Calculated properties

GGA-PBEsol predicts that rhombohedral Al$_{2}$GaInP$_{4}$ [R3m] has a lattice constant a of 3.932 Å, a lattice constant c of 77.21 Å, a density of 3.493 g/cm³, a mean distance to the nearest neighbour of 2.379 Å, a shortest distance from Al to its first shell of neighbours of 2.352 Å and a longest distance from Al to its first shell of neighbours of 2.391 Å. LDA gives monoclinic InSc$_{4}$Y$_{2}$N$_{7}$ [Cm] (under uniaxial strain of -1.5% in the [100] direction) a mean electron effective mass of 0.34 m_e. GGA-PBEsol gives orthorhombic Zr$_{3}$Pb$_{2}$BaO$_{9}$ [Amm2] (under uniaxial strain of +3% in the [100] direction) a lattice constant a of 12.82 Å, a lattice constant b of 5.839 Å, a lattice constant c of 5.930 Å, a density of 7.253 g/cm³, a mean distance to the nearest neighbour of 2.151 Å and a shortest distance from Pb to its first shell of neighbours of 2.350 Å. GGA-PBE gives In3BP2As2 [R3m] a lowest optical phonon at the zone centre (negative if imaginary) of 36.92 cm⁻¹. HSEsol gives a sheet of PtS2 an ionization energy of 7.0 eV. As measured, unstrained CrSr3N3 (P63/m) has a = 7.724, c = 5.249 Å (single crystal, single-crystal X-ray diffraction). GGA-PBE predicts that hexagonal CrSr$_{3}$N$_{3}$ [P6$_{3}$/m] (under uniaxial strain of +3% in the [1$\bar{1}$00] direction) has a lattice constant a of 8.000 Å, a lattice constant c of 5.190 Å, a density of 4.181 g/cm³, a mean distance to the nearest neighbour of 2.124 Å, a shortest distance from Cr to its first shell of neighbours of 1.723 Å and a longest distance from Cr to its first shell of neighbours of 1.728 Å. GGA-PBEsol predicts that monoclinic GaIn$_{3}$Te$_{2}$Se$_{2}$ [C2] (under uniaxial strain of -0.8% in the [001] direction) has an energy relative to the unstrained cell of 0.333 meV/atom and a uniaxial stress, positive in tension of -0.466 GPa. r²SCAN gives hexagonal VSi$_{2}$ (under uniaxial strain of -2.4% in the [11$\bar{2}$0] direction) (remark: doubtful) an energy relative to the unstrained cell of 9.336 meV/atom. revPBE gives trigonal ReSnS$_{2}$Se$_{2}$ [P3m1] a density of states within about 0.2 eV of the Fermi level of 0.395 states/eV per atom, a spin polarisation near the Fermi level of 55.12 % and a largest spin moment on one atom of 0.948 μB. MACE-MPA-0+D3(BJ) (machine-learned potential) predicts that monoclinic AlGa$_{2}$In$_{3}$Sb$_{6}$ [Cm] (+1.5% biaxial strain in (001), no Poisson relaxation) has an energy relative to the unstrained cell of 5.111 meV/atom and a mean in-plane stress, positive in tension of 1.666 GPa. MACE-MPA-0 (machine-learned potential) predicts that TiMoN2 [P4/mmm] has a lowest optical phonon at the zone centre (negative if imaginary) of -162.5 cm⁻¹. HSE06@PBE predicts that monoclinic AlInYN$_{3}$ [C2/m] has a calculated band gap of 2.6 eV. PBE+D3(BJ) gives As4O4SeTe [C2/m] a volume of 16 Å³/atom. SCAN gives Hf2Nb2CN3 [Pm] (-0.75% biaxial strain in the (001) plane) a density of states within about 0.2 eV of the Fermi level of 0.248 states/eV per atom. rigid-ion Morse (force field) predicts that MgTiGeO5 [Amm2] has a shear modulus (Hill average) of 81.06 GPa, a Young's modulus (Hill average) of 209.9 GPa, a Poisson's ratio (Hill average) of 0.295, a longitudinal speed of sound in a polycrystal of 8.178 km/s, a transverse speed of sound in a polycrystal of 4.410 km/s and an elastic Debye temperature of 655.1 K. GGA-PBE gives tetragonal SnTiSr$_{2}$O$_{6}$ [P4/mmm] (remark: doubtful) a hole mass (harmonic mean over directions) of 1.111 m_e. In experiments on Ta5Si3 (I4/mcm), the volume is 15.76 Å³/atom (diffraction). GGA-PBEsol gives hexagonal Ta$_{5}$Si$_{3}$ [P6$_{3}$/mcm] a volume of 16 Å³/atom. PBEsol+D3(BJ) gives tetragonal Hg$_{5}$S$_{3}$Te$_{2}$ [I$\bar{4}$m2] a volume of 29 Å³/atom. GGA-PBEsol gives an ultrathin sheet of CrCl$_{3}$ (fixed CrBr$_{3}$ cell) a calculated band gap of 1.4 eV. GGA-PBEsol gives monoclinic AlIn$_{3}$PAs$_{3}$ [Pm] (remark: without LO-TO splitting) a highest zone-center phonon frequency of 395 cm-1. PET-OMat-S (machine-learned potential) predicts that CuAu-ordered InGaP2 [P-4m2] (+1.5% uniaxial strain along [110]) has an energy relative to the unstrained cell of 1.173 meV/atom and a uniaxial stress, positive in tension of 1.059 GPa. PET-OMat-S (machine-learned potential) gives monoclinic MoNb$_{2}$TiN$_{4}$ [P2/m] a shear modulus (Hill average) of 168.0 GPa and a Young's modulus (Hill average) of 423.0 GPa. rSCAN predicts that trigonal In$_{5}$CdLi$_{6}$ [P3m1] has a calculated band gap of 0.0 eV. GGA-PBEsol predicts that orthorhombic SnMgO$_{3}$ [Pca2$_{1}$] has a mean electron effective mass of 0.25 m_e. LDA predicts that triclinic Re$_{3}$S$_{4}$Cl [P$\bar{1}$] (biaxially strained by -1.5% in the (001) plane) has a hole mass (harmonic mean over directions) of 0.697 m_e. When CdO (Fm-3m) is measured, the formation enthalpy is -61.5 kcal/mol (monteponite, 298 K). MACE-MPA-0 (machine-learned potential) gives CdO [Fm-3m] a formation energy of -1.2 eV/atom. LDA gives tetragonal Sn$_{2}$InKO$_{6}$ [P4/mmm] (at p = 5 GPa) a density of states within about 0.2 eV of the Fermi level of 0.030 states/eV per atom. TASK gives zinc-blende AlP (fixed GaP cell) a hole mass (harmonic mean over directions) of 0.385 m_e. GLLB-SC predicts that Zn8S2Se3Te3 [Pm] (-3% biaxial strain in the (001) plane) has a hole mass (harmonic mean over directions) of 0.291 m_e. GGA-PBEsol predicts that hexagonal Pd$_{2}$Ge [P6$_{3}$/mmc] (at p = 10 GPa) has a density of states within about 0.2 eV of the Fermi level of 0.462 states/eV per atom. Measurements on Cu2O (Pn-3m) find a bulk modulus of 112 GPa (cuprite, simple cubic, quoted earlier experiment). LDA gives cubic Cu$_{2}$O [Pn$\bar{3}$m] (remark: doubtful) a bulk modulus of 147 GPa. r2SCAN+D3(BJ) gives HfZr3O8 [P-42m] (remark: doubtful) a hole mass (harmonic mean over directions) of 1.533 m_e.